Simulation summary

monoclinic AlGa3In2N6 in Cm was studied in DFT-LDA (remark: doubtful: it includes the strain energy of another functional's geometry), where its E_f equals -0.62 eV per atom.
Within PBE+D3(BJ), a freestanding sheet of tetragonal LiOH in P4/nmm (layer count 1) is found to have an E_f of -1.55 eV per atom.
monoclinic ZnCd5O6 in C2/m was studied in revPBE, where its E_f equals -1.00 eV per atom.
Within DFT (PBE), In4SbAs3 in Cm is found to have an E_f of -0.20 eV per atom.
monoclinic ordered Cs1.5K0.5AgBi in Pm was studied in DFT (PBEsol), where its E_f equals -0.38 eV per atom.
Within MACE-MPA-0 (machine-learned potential), orthorhombic VTiSi4 in Amm2 is found to have an E_f of -0.44 eV per atom.
Within PBE+D2, rhombohedral GeSb2Se2Te2 in R3m (remark: doubtful: it includes the strain energy of another functional's geometry) is found to have an E_f of -0.14 eV per atom.
monoclinic NbTaO5 in P2/m was studied in DFT (PBEsol), where its E_f equals -2.83 eV per atom.
ZrS2 in P21/c was studied in PET-OMat-S (machine-learned potential), where its E_f equals -1.50 eV per atom. When ZrS2 (P-3m1) is measured, the formation enthalpy is -576.9 kJ/mol (at 298 K).
Within r²SCAN+D3(BJ), monoclinic TiHf2Se6 in C2/m is found to have an E_f of -1.47 eV per atom.
Within DFT (PBE), tetragonal WGeSi in I4mm is found to have an E_f of -0.11 eV per atom.
Within SCAN, triclinic OsRu3GeSn3 in P1 (remark: doubtful: it includes the strain energy of another functional's geometry) is found to have an E_f of 0.05 eV per atom.
trigonal ScGe2SbS5 in P3m1 was studied in DFT-LDA (remark: doubtful: it includes the strain energy of another functional's geometry), where its E_f equals -0.80 eV per atom.
Hf2ZrSnO8 in P1 was studied in r2SCAN meta-GGA, where its E_f equals -3.36 eV per atom.
chalcopyrite GaAgS2 was studied in PBEsol+D3, where its E_f equals -0.60 eV per atom. Experiment gives it a formation enthalpy of -302.8 kJ/mol (298 K, EMF).
Within r2SCAN meta-GGA, Cu6Hg3As4S12 in R3 (remark: doubtful: it includes the strain energy of another functional's geometry) is found to have an E_f of -0.27 eV per atom.
monoclinic ordered W0.5Mo0.5GeSi in Cm was studied in PET-OMat-S (machine-learned potential), where its E_f equals -0.18 eV per atom.
orthorhombic ordered PtGe0.5Si0.5 in Pmn21 was studied in MACE-MPA-0 (machine-learned potential), where its E_f equals -0.59 eV per atom.
Within rev-vdW-DF2, monoclinic SnCdIBr3 in Cm is found to have an E_f of -0.99 eV per atom.
hexagonal FeMnAs in P-62m was studied in PBE+rVV10L (remark: doubtful: it includes the strain energy of another functional's geometry), where its E_f equals -0.22 eV per atom.
Within LAK, orthorhombic WTi2Ge6 in C222 (remark: doubtful: it includes the strain energy of another functional's geometry) is found to have an E_f of -0.11 eV per atom.
monoclinic MoCr2S6 in C2/m was studied in r2SCAN meta-GGA (remark: doubtful: it includes the strain energy of another functional's geometry), where its E_f equals -0.68 eV per atom.
A sheet of As2Se3 in R-3m (1 layer) was studied in DFT-LDA, where its E_f equals -0.10 eV per atom.
MnTiAsSb in P3m1 was studied in MACE-MPA-0 (machine-learned potential), where its E_f equals -0.41 eV per atom.
Within DFT (PBEsol), KLaC2O6 in Cm is found to have an E_f of -2.21 eV per atom.
Within DFT-LDA, CoCuAl3 in P3m1 (remark: doubtful: it includes the strain energy of another functional's geometry) is found to have an E_f of -0.45 eV per atom.
In2AlGaO6 in R3 was studied in PBEsol+D3(BJ), where its E_f equals -2.07 eV per atom.
monoclinic IrCoW2Mo4 in Pm was studied in DFT (PBE), where its E_f equals 0.01 eV per atom.
Within DFT (PBE), In4AsPSb2 in Pm is found to have an E_f of -0.15 eV per atom.
Within MS2, Cs4BaNa7 in P-3m1 (remark: doubtful: it includes the strain energy of another functional's geometry) is found to have an E_f of 0.06 eV per atom.
orthorhombic ordered Sn0.25Si0.75 in Fmm2 was studied in DFT (PBE), where its E_f equals 0.22 eV per atom.
A freestanding sheet of ZrHfSeO5 was studied in DFT-LDA, where its E_f equals -2.69 eV per atom.